Task: estimate the PBE result for ordered Ge0.25Si0.75 (space group P3m1, No. 156) ((0001) in-plane biaxial strain of +2.4%).
Answer: strain energy per atom 14.84 meV atom⁻¹ and average in-plane stress (σ_xx + σ_yy)/2 (tensile > 0) 4.524 GPa

Task: estimate the PBEsol result for vacancy-ordered double perovskite rubidium hafnium chloride (remark: doubtful: it includes the strain energy of another functional's geometry).
Answer: formation energy from the elements -2.05 eV atom⁻¹

Q: What does PET-OMAD-S (machine-learned potential) give for PtMgPb (space group Imma, No. 74)?
A: The G_Hill is 33.43 GPa, the E_VRH is 87.20 GPa, the Poisson's ratio (Hill) is 0.304, the aggregate compressional wave velocity V_P is 3.199 km s⁻¹, the transverse elastic wave velocity in the polycrystal is 1.697 km s⁻¹ and the Debye characteristic temperature from elastic data is 206.8 K.

Q: What does PBE give for ScIn2GaO6 (space group R3) (+3% biaxial strain in the (0001) plane, other dimensions held)?
A: The avg. NN distance r_NN is 2.092 Å, the shortest O–X distance (X in the first shell) is 2.029 Å and the largest O–ligand distance in the first coordination shell is 2.321 Å.

Task: estimate the PBEsol result for ordered Ba0.5Sr0.5HfS3 (space group P-6m2, No. 187).
Answer: atomic volume 23.7 Å³/atom

Q: What does LDA give for ordered W0.25Mo0.75STe (space group Pm, No. 6)?
A: The computed E_gap is 0.00 eV.

Q: What does PBE give for Cd3B2Sn3C2 (space group P-6m2, No. 187) ((0001) in-plane biaxial strain of -0.8%)?
A: The ε_⊥ (normal to the (0001) plane) is 0.769 %.

Task: estimate the r2SCAN result for a two-dimensional structure of Sb2Te3 (antimony(III) telluride) (ε_biax = +1% in plane).
Answer: lowest optical-branch frequency at the BZ center (negative for an imaginary mode) 44.57 cm^-1

Q: What does MACE-MPA-0 (machine-learned potential) give for CdIn2Se4 (space group Ama2)?
A: The energy relative to the I-42m ordering is 10.98 meV atom⁻¹.

Q: What does RPBE+D3 give for ordered In0.5Al0.5P0.5Sb0.5 (space group R3m, No. 160)?
A: The density of states within about 0.2 eV of the Fermi energy is 0.063 states/eV per atom.

Task: estimate the PET-OMat-S (machine-learned potential) result for ordered Hf0.75Zr0.25O2 (space group Amm2, No. 38) (-0.8% [100] uniaxial strain).
Answer: strain energy per atom 0.554 meV atom⁻¹ and uniaxial tensile stress (negative in compression) -1.896 GPa

Q: What does PBEsol give for Si2CGe (space group P3m1, No. 156) (+0.8% [11-20] uniaxial strain)?
A: The unit cell dimension a is 3.428 Å, the unit-cell parameter c is 11.76 Å, the ρ is 3.880 g/cm3, the avg. NN distance r_NN is 2.054 Å, the shortest Si–X distance (X in the first shell) is 1.895 Å and the largest Si–ligand distance in the first coordination shell is 2.341 Å.

Task: estimate the PBE result for a sheet of SnGeSeTe (remark: doubtful).
Answer: valence band maximum below the vacuum level 4.22 eV

Q: What does PBE give for cubic lithium bismuthide?
A: The directionally averaged hole effective mass (harmonic mean) is 0.218 mₑ.

Q: What does LAK give for Nb2CN (space group P4/mmm, No. 123) (+4.5% [100] uniaxial strain)?
A: The atomic volume is 11.5 Å³/atom.

Q: What does PBE give for ZrWFe2Si2 (space group Pm, No. 6)?
A: The max. atomic spin moment m_s is 1.560 μ_B.

Task: estimate the MEAM (force field) result for Co9Cu5 (space group P3m1, No. 156) ((0001) in-plane biaxial strain of -2.4%).
Answer: strain energy per atom 14.67 meV atom⁻¹ and average in-plane stress (σ_xx + σ_yy)/2 (tensile > 0) -9.060 GPa

Q: What does r2SCAN give for hexagonal tantalum disilicide?
A: The stiffness matrix element C33 is 494.1 GPa and the stiffness matrix element C44 is 149.5 GPa.
As measured, TaSi2 (P6422) has a C33 of 476.7 GPa (at room temperature, by resonant ultrasound spectroscopy) and a C44 of 143.7 GPa (295 K, resonant ultrasound spectroscopy).

Q: What does PBEsol give for Ce3ZrO8 (space group P4/mmm, No. 123) (initial symmetry P4/mmm)?
A: The formation energy from the elements is -3.52 eV atom⁻¹.

Task: estimate the rigid-ion Morse (force field) result for ideal β-cristobalite germania (space group Fd-3m, No. 227) ((110) in-plane biaxial strain of +1%).
Answer: atomic volume 21.0 Å³/atom
In experiments on unstrained GeO2 (P42/mnm), the volume is 9.23 Å³/atom (diffraction).

Q: What does LDA give for ordered HgSe0.5Te0.5 (space group P3m1, No. 156)?
A: The atomic volume is 31.0 Å³/atom.

Task: estimate the Stillinger-Weber (force field) result for zinc-blende ZnS (space group F-43m, No. 216) (-1.6% [001] uniaxial strain).
Answer: lowest optical-branch frequency at the BZ center (negative for an imaginary mode) 473.8 cm^-1

Q: What does SevenNet-0 (machine-learned potential) give for Zn4HfSiO8 (space group I-4, No. 82)?
A: The stiffness matrix element C44 is 33.71 GPa, the Poisson's ratio (Hill) is 0.384, the aggregate compressional wave velocity V_P is 5.253 km s⁻¹, the transverse elastic wave velocity in the polycrystal is 2.283 km s⁻¹ and the Debye characteristic temperature from elastic data is 326.9 K.

Task: estimate the PET-OMAD-S (machine-learned potential) result for BAlPBi (space group R3m, No. 160) (P = 4 GPa).
Answer: atomic volume 18.0 Å³/atom

Task: estimate the SevenNet-l3i5 (machine-learned potential) result for IrSn2 (space group Fm-3m, No. 225) (P = 2 GPa).
Answer: lowest optical-branch frequency at the BZ center (negative for an imaginary mode) 98.17 cm^-1

Task: estimate the LDA result for ordered Si0.5Ge0.25Sn0.25 (space group P-4m2, No. 115).
Answer: computed E_gap 0.00 eV

Q: What does PBEsol give for ordered In0.5Ga0.25Al0.25Sb (space group Pm, No. 6) (remark: without LO-TO splitting)?
A: The maximum zone-center phonon frequency (no LO-TO splitting) is 310 cm^-1.

Task: estimate the SevenNet-0 (machine-learned potential) result for cubic sodium tantalum oxide ((001) in-plane biaxial strain of +3%).
Answer: atomic volume 13.3 Å³/atom
Experiment gives unstrained NaTaO3 (Pm-3m) a volume of 12.15 Å³/atom (diffraction).

Q: What does r2SCAN+D3(BJ) give for In2Ga2SSe3 (space group P3m1)?
A: The effective mass of electrons is 0.16 mₑ.

Q: What does PBE give for InS (indium monosulfide) (space group Pnnm, No. 58) ((100) in-plane biaxial strain of +3.6%) (remark: without LO-TO splitting)?
A: The maximum zone-center phonon frequency (no LO-TO splitting) is 303 cm^-1.
In experiments on unstrained InS (Pnnm), the highest zone-centre phonon is 317.6 cm⁻¹ (single crystal, 300 K, Raman scattering).

Task: estimate the WC result for Pd7Ga3 (space group C2/m, No. 12).
Answer: density of states within about 0.2 eV of the Fermi energy 0.296 states/eV per atom

Q: What does PET-OMAD-S (machine-learned potential) give for B3PAsSb (space group P3m1, No. 156)?
A: The lowest optical-branch frequency at the BZ center (negative for an imaginary mode) is 96.10 cm^-1.